PET-OMat-S (machine-learned potential) run on CrGe2 (P6222) finished: elastic stiffness coefficient c44 = 85.04 GPa, VRH Poisson's ratio = 0.301, polycrystalline longitudinal sound velocity = 5.963 km s⁻¹, transverse sound velocity v_t of the polycrystalline aggregate = 3.180 km s⁻¹, elastic-constant Debye temperature T_D = 437.4 K
HSEsol run on CoPd3In2 (Cm) finished: density of states within about 0.4 eV of the Fermi energy = 0.301 states/eV per atom, spin polarization near E_F = -3.22 %, maximum local spin moment = 1.973 μB
MGGAC run on CaSnN2 (P4/nmm) finished: electron band mass = 0.23 m₀
r²SCAN-L run on Sc3CoPt2 (P4/mmm), at 4 GPa (remark: doubtful) finished: maximum local spin moment = 1.137 μB
SevenNet-0 (machine-learned potential) run on LaLuAl2O6 (P4/mmm) finished: frequency of the lowest Γ-point optical mode (negative values denote imaginary frequencies) = -112.0 cm-1
PBEsol run on manganese dihydride (I4/mmm), at 15 GPa (remark: not the ground state) finished: magnetic moment per atom = 0.00 Bohr magnetons per atom
PBEsol run on CeRu2CP (Cmcm), +2.25% biaxial strain in the (001) plane (remark: doubtful: the average over energy may be far from the value at the Fermi level itself, and can even change the other way) finished: density of states within about 0.2 eV of the Fermi energy = 1.240 states/eV per atom
PET-MAD-S 1.6 (machine-learned potential) run on Ti3Mo4 (I4/mmm) (remark: without LO-TO splitting) finished: top zone-centre optical mode = 278 cm-1
SCAN run on SnPtS2Te2 (P2/m), +2.4% biaxial strain in the (001) plane finished: calculated electronic band gap = 0.00 eV
MACE-MPA-0 (machine-learned potential) run on InSb2Se4 (Cm), Cm order (remark: doubtful: it includes the strain energy of another functional's geometry) finished: formation energy per atom = -0.31 eV per atom
BEEF-vdW run on titanium oxybromide (Pmmn) finished: density of states within about 0.2 eV of the Fermi energy = 0.641 states/eV per atom
HSE06 run on SrB2S4 (I4/m) finished: cell volume per atom = 19.8 Å³ per atom; vs experiment: SrB2S4 (R-3): volume = 21.93 Å³/atom (diffraction)
PET-OMat-S (machine-learned potential) run on InAlSb2 (P3m1) finished: cell volume per atom = 33.3 Å³ per atom
WC run on Pt2Au3 (R-3m), at 2 GPa finished: calculated electronic band gap = 0.00 eV
PBEsol run on FeIr2Al4 (I4/mmm) finished: incompressibility = 188 GPa
MACE-MPA-0 (machine-learned potential) run on Y3BiO6 (R-3) finished: isotropic shear modulus μ (Hill approximation) = 50.49 GPa, Hill Young's modulus E_H = 133.4 GPa, elastic stiffness coefficient c11 = 198.9 GPa, elastic stiffness coefficient c12 = 81.90 GPa, elastic stiffness coefficient c13 = 97.69 GPa, elastic stiffness coefficient c33 = 165.3 GPa
rVV10 run on MgZn2Cl6 (C2/m), -1.5% biaxial strain in the (001) plane (remark: doubtful) finished: orientationally averaged effective hole mass (harmonic average) = 1.465 m₀
SevenNet-0+D3(BJ) (machine-learned potential) run on Ba2TiOS3 (Immm), on the lattice of Ba2HfOS3 finished: isotropic shear modulus μ (Hill approximation) = 25.72 GPa, Hill Young's modulus E_H = 65.32 GPa, VRH Poisson's ratio = 0.270, polycrystalline longitudinal sound velocity = 4.337 km s⁻¹, transverse sound velocity v_t of the polycrystalline aggregate = 2.434 km s⁻¹, elastic-constant Debye temperature T_D = 280.5 K
SevenNet-0+D3(BJ) (machine-learned potential) run on C6H8FNO2 (P41) finished: formation energy per atom = -0.35 eV per atom
r2SCAN run on CrMoAs2 (Pmc21), at 4 GPa finished: density of states within about 0.2 eV of the Fermi energy = 0.690 states/eV per atom
r2SCAN run on Sc4BiS3 (I4/mmm) finished: a-axis lattice constant = 5.483 Å, unit-cell edge length c = 10.84 Å, density ρ = 4.943 g/cm3, average nearest-neighbor distance = 2.639 Å, minimum first-shell coordination distance d_min of Bi = 2.741 Å, largest Bi–ligand distance in the first coordination shell = 2.910 Å
HSE06+D3(BJ) run on CN2OS2 (P212121) finished: calculated min. direct gap = 3.519 eV, median photon energy hν for optical transitions = 8.320 eV
LDA run on Sn2BiNbO6 (R3) finished: calculated min. direct gap = 2.364 eV
v2-sregTM run on FePd3Ni4 (I4/mmm) finished: density of states within about 0.2 eV of the Fermi energy = 0.813 states/eV per atom, spin polarization near E_F = -60.43 %, maximum local spin moment = 3.057 μB